First-principles data

When Fe2O3 (γ) is measured, the band gap is 2.25 eV. HSE gives Fe₂O₃ (space group Imm2) a calculated band gap of 3.82 eV.
r²SCAN+rVV10 gives Ba₂LaYSnOS₂ (space group P4/nmm) a calculated band gap of 0.00 eV.
DD-r²SCANH with spin-orbit coupling gives KZnH₃ (space group C2/c) a calculated band gap of 7.06 eV.
DD-RSH-CAM with spin-orbit coupling gives Li8Cd2As2Se3 (space group R-3m) a calculated band gap of 2.25 eV.
r²SCAN+rVV10 predicts that Ge₃Si₃₇C₄₀ (space group Cm) has a calculated band gap of 2.36 eV.
HSE gives Ba₂₅PbF₅₄ (space group Imm2) a calculated band gap of 4.13 eV.
r²SCAN+rVV10 gives Hg₂Mo₃Br₈ (space group P1̄) a calculated band gap of 2.17 eV.
r²SCAN+U predicts that Ni8CoGe7Te8O48 (space group P312) has a calculated band gap of 1.57 eV.
r²SCAN predicts that LiIrPd3CdZn2 (space group Cmme) has a calculated band gap of 0.00 eV.
G0W0 with spin-orbit coupling gives LuYO₃ (space group R3̄) a calculated band gap of 6.38 eV.
r²SCAN gives AgPH2 (space group P3121) a calculated band gap of 2.85 eV.
HSE predicts that ZnSbO₃F (space group Immm) has a calculated band gap of 3.08 eV.
DD-RSH-CAM with spin-orbit coupling gives Sc₄Se₃SCl₄ (space group P2/c) a calculated band gap of 3.13 eV.
HSE gives Ca6RhCu3Zn2As6 (space group P-62m) a calculated band gap of 0.00 eV.
HSE gives AlPaBr₄Cl₃F (space group P1) a calculated band gap of 3.23 eV.
HSE gives K₂ZnSiSe₄ (space group I4̄2m) a calculated band gap of 3.42 eV.
DD-r²SCANH with spin-orbit coupling predicts that V₂TeO₇ (space group P2₁2₁2₁) has a calculated band gap of 4.42 eV.
r²SCAN predicts that CsSc₄SnO₂Te₂ (space group Amm2) has a calculated band gap of 0.00 eV.
In experiments on Ba0.25Sr0.75TiO3 (alloy, Pm-3m), the band gap is 3.4 eV (film, UV-vis spectrophotometry). HSE predicts that BaSr3Ti4O12 (space group Im-3m) has a calculated band gap of 3.35 eV.
r²SCAN+U+rVV10 predicts that MgHPO₃·H₂O (space group Ama2) has a calculated band gap of 7.00 eV.
Experiment gives SiO2 (amorphous, fused silica) a band gap of 9.0 eV (298 K). HSE gives SiO₂ (space group I4/m) a calculated band gap of 7.32 eV.
r²SCAN predicts that ZnNi₂In₂Rh₂SnO₁₂ (space group R3) has a calculated band gap of 0.00 eV.
G0W0 with spin-orbit coupling predicts that ThHf₂Se₆ (space group P3̄1m) has a calculated band gap of 2.00 eV.
HSE gives Mg₆MnO₈ (space group Cmcm) a calculated band gap of 4.41 eV.